r2SCAN+rVV10 predicts that monoclinic Hg₂In₄O₂S₅Cl₂ [Pm] has a bulk modulus of 38 GPa.

r²SCAN predicts that tausonite (strontium titanate) has a volume of 11.9 Å³/atom. As measured, it has a volume of 11.85 Å³/atom (diffraction).

r²SCAN gives YZrPd6 [P63/mmc] a volume of 16.6 Å³/atom.

r²SCAN gives an orthorhombic HfSn₂O₆(310) slab [Pnnm] an ionization potential of 7.68 eV.

r²SCAN predicts that orthorhombic FeCo₂Ni₃Pt₃ [Imm2] has a density of 13.75 g/cm³, an energy above competing phases of 42 meV/atom, a cohesive energy of 5.16 eV/atom and a states at Fermi level of 0.64 per eV per atom.

r2SCAN's bands fitted to HSE06's (with spin-orbit coupling) predicts that MgSb2Te4 [R-3m] has a band gap of the bands used, in HSE06 with spin-orbit coupling of 0.24 eV.

r²SCAN predicts that NaInPb2 [P4/mmm] has a formation energy of -0.15 eV/atom.

HSE predicts that trigonal Sc₄In₂O₉ [P3̄c1] has a volume of 12.0 Å³/atom.

GGA-PBEsol gives rhombohedral Nb₂Be₁₇ [R3̄m] a density of 3.39 g/cm³ and a states at Fermi level of 0.21 per eV per atom. Measurements on it find a density of 3.28 g/cm³ (powder, pycnometry).

r2SCAN, harmonic gives rhombohedral LaAuAl₄Ge₂ [R3̄m] (element: Au) a root-mean-square displacement of Au along one axis at 298 K by r2SCAN of 0.072 Å.

r2SCAN+U predicts that a (010) slab of orthorhombic KCuO₂ (potassium cuprate(III)) [Pmmm] has a surface energy of 0.26 J/m2.

Boltzmann equation in PET-MAD, on a structure that the potential relaxed and DFT didn't, with Ti's mass set to 121.8 predicts that orthorhombic MgTiSb₂O₈ [Cmm2] (temperature: 300, grain: 20, mass of: Ti, mass: 121.8) has a mean lattice thermal conductivity at 300 K by the Boltzmann equation in a learned potential, with one element's mass changed of 17.44 W/(m K), a lattice thermal conductivity in its best direction at 300 K by the Boltzmann equation in a learned potential, with one element's mass changed of 19.86 W/(m K), a lattice thermal conductivity in its worst direction at 300 K by the Boltzmann equation in a learned potential, with one element's mass changed of 13.71 W/(m K), a ratio of the best direction's lattice thermal conductivity to the worst's at 300 K by the Boltzmann equation in a learned potential, with one element's mass changed of 1.45, a mean lattice thermal conductivity with one isotope of each element at 300 K by the Boltzmann equation in a learned potential, with one element's mass changed of 17.76 W/(m K) and a mean width of the phonons, as a share of their frequency, at 300 K by the Boltzmann equation in a learned potential, with one element's mass changed of 1.05 %.

optB86b-vdW gives trigonal Ti₂CH₂ [P3̄m1] a volume of 8.3 Å³/atom.

Boltzmann equation in PET-MAD, on a structure that the potential relaxed and DFT didn't gives SrLa3BiSi3O13 [P21] (temperature: 300) a mean lattice thermal conductivity at 300 K by the Boltzmann equation in a learned potential of 0.90 W/(m K), a lattice thermal conductivity in its best direction at 300 K by the Boltzmann equation in a learned potential of 0.95 W/(m K), a lattice thermal conductivity in its worst direction at 300 K by the Boltzmann equation in a learned potential of 0.82 W/(m K), a ratio of the best direction's lattice thermal conductivity to the worst's at 300 K by the Boltzmann equation in a learned potential of 1.17, a mean lattice thermal conductivity with one isotope of each element at 300 K by the Boltzmann equation in a learned potential of 0.91 W/(m K) and a mean width of the phonons, as a share of their frequency, at 300 K by the Boltzmann equation in a learned potential of 5.45 %.

r2SCAN, for the best-conducting or the mean polarisation gives Ca9Pd [P-3m1] (remark: above a zero of ε1 at 0.23 eV that is too damped to count) an energy of the lowest plasmon for the best-conducting or the mean polarisation of 4.17 eV.

r2SCAN+rVV10 gives hexagonal RbCuSe [P6̄m2] a density of 4.95 g/cm³, an energy above competing phases of 15 meV/atom and a cohesive energy of 3.33 eV/atom.